Task: estimate the PBEsol result for cubic Ni7Mn (Fm-3m) (under 4 GPa pressure).
Answer: lattice constant a 6.938 Å, density 9.266 g/cm³, mean distance to the nearest neighbour 2.453 Å, shortest distance from Mn to its first shell of neighbours 2.453 Å, longest distance from Mn to its first shell of neighbours 2.453 Å and change in volume -1.740 %

Task: estimate the r2SCAN result for orthorhombic CuK2C2O6 (Fdd2).
Answer: lattice constant a 11.37 Å, lattice constant b 17.72 Å, lattice constant c 6.116 Å, density 2.823 g/cm³, mean distance to the nearest neighbour 1.595 Å and shortest distance from O to its first shell of neighbours 1.256 Å
Measurements on it find a = 11.425, b = 17.658, c = 6.154 Å (diffraction, on the paper's own axes) and a density of 2.79 g/cm³ (single crystal).

Task: estimate the HSE06 result for KNbO3 (P4mm) (-1% biaxial strain in the (110) plane).
Answer: lattice constant a 3.948 Å, lattice constant c 4.092 Å, density 4.686 g/cm³, mean distance to the nearest neighbour 2.078 Å, shortest distance from Nb to its first shell of neighbours 1.830 Å and longest distance from Nb to its first shell of neighbours 2.262 Å
Measurements on unstrained KNbO3 (Amm2) find a density of 4.59 g/cm³ (298 K). Measurements on unstrained KNbO3 (tetragonal, P4mm) find a = 3.997, c = 4.063 Å.

Task: estimate the r2SCAN result for triclinic SnGeSe2 (P-1).
Answer: lattice constant a 4.109 Å, lattice constant b 7.102 Å, lattice constant c 7.237 Å, density 5.837 g/cm³ and mean distance to the nearest neighbour 2.800 Å

Q: What does r2SCAN give for Hf3NbCN2 (Imm2)?
A: The lattice constant a is 4.436 Å, the lattice constant b is 4.552 Å, the lattice constant c is 9.103 Å, the density is 12.07 g/cm³, the mean distance to the nearest neighbour is 2.201 Å and the shortest distance from C to its first shell of neighbours is 2.223 Å.

Q: What does HSE06 give for cubic ScPb2TaO6 (Fm-3m) (at 12 GPa)?
A: The lattice constant a is 7.968 Å, the density is 9.668 g/cm³, the mean distance to the nearest neighbour is 2.132 Å, the shortest distance from Ta to its first shell of neighbours is 1.951 Å, the longest distance from Ta to its first shell of neighbours is 1.951 Å and the change in volume is -5.881 %.
In experiments on ScPb2TaO6 (Fm-3m) at ambient pressure, a = 8.136 Å (powder X-ray diffraction).

Q: What does r2SCAN+rVV10 give for BN (P-6m2) (+1% uniaxial strain along [1-100])?
A: The lattice constant a is 2.519 Å, the lattice constant c is 6.452 Å, the density is 2.338 g/cm³, the mean distance to the nearest neighbour is 1.448 Å, the shortest distance from N to its first shell of neighbours is 1.448 Å and the longest distance from N to its first shell of neighbours is 1.456 Å.
Experiment gives unstrained BN (zincblende, F-43m) a density of 3.4 g/cm³ (technical-grade ceramic, approximate guide value). Experiment gives unstrained BN (α-BN, graphite type, P-6m2) a = 2.504, c = 6.674 Å.

Q: What does r2SCAN+D3(BJ) give for trigonal Hf3SSeTe4 (P3m1) (under 2 GPa pressure)?
A: The lattice constant a is 3.819 Å, the lattice constant c is 19.00 Å, the density is 8.002 g/cm³, the mean distance to the nearest neighbour is 2.738 Å, the shortest distance from S to its first shell of neighbours is 2.540 Å and the longest distance from S to its first shell of neighbours is 2.540 Å.

Task: estimate the HSE06 result for orthorhombic Ag2BaSiSe2Te2 (Fmm2) (uniaxially strained by +1% along [001]).
Answer: lattice constant a 10.14 Å, lattice constant b 10.67 Å, lattice constant c 8.740 Å, density 5.580 g/cm³, mean distance to the nearest neighbour 2.607 Å and shortest distance from Si to its first shell of neighbours 2.263 Å

Task: estimate the HSE06+D3 result for C4H5F3O3 (P-1).
Answer: lattice constant a 5.813 Å, density 1.812 g/cm³, mean distance to the nearest neighbour 1.168 Å, shortest distance from C to its first shell of neighbours 1.086 Å and longest distance from C to its first shell of neighbours 1.543 Å
When it is measured, a = 5.863, b = 5.987, c = 9.609 Å (single crystal, 100 K, single-crystal X-ray diffraction, on the paper's own axes).

Q: What does r2SCAN give for monoclinic Ni2Pt6Ta (C2/m)?
A: The lattice constant a is 8.648 Å, the lattice constant b is 3.865 Å, the lattice constant c is 8.215 Å, the density is 18.71 g/cm³, the mean distance to the nearest neighbour is 2.684 Å and the β of the conventional cell is 108.3 °.

Task: estimate the r2SCAN result for GeFe2O4 (Fd-3m) (-2% biaxial strain in the (111) plane).
Answer: lattice constant a 8.358 Å, density 5.660 g/cm³, mean distance to the nearest neighbour 1.867 Å, shortest distance from Fe to its first shell of neighbours 2.099 Å, longest distance from Fe to its first shell of neighbours 2.139 Å and strain normal to the (111) plane 2.885 %
In the lab, unstrained GeFe2O4 (spinel, Fd-3m) shows a = 8.411 Å and a density of 5.51 g/cm³ (X-ray density, natural brunogeierite).